CoPb2TeO6 (space group Fm-3m)
functional: PBE
remark: not the ground state
lattice parameter a: 8.095 Å
ρ: 8.727 g/cm^3
observed: a = 8.005 Å (diffraction), density 8.994 g/cm³ (cubic, single crystal, X-ray density from cell)

InAlO3 (space group R3c)
functional: PBEsol
ρ: 6.171 g/cm^3
mean nearest-neighbor separation: 1.935 Å
lattice parameter a: 5.151 Å
c-axis lattice parameter: 13.34 Å
avg. NN distance at the In site (6 neighbors): 2.195 Å

Fe2CoPt (space group Amm2)
functional: PBEsol
magnetic moment: 1.89 Bohr magnetons per atom

AlGaMgS4 (space group R3m)
functional: MACE-MPA-0 (machine-learned potential)
ΔEf: -0.93 eV/atom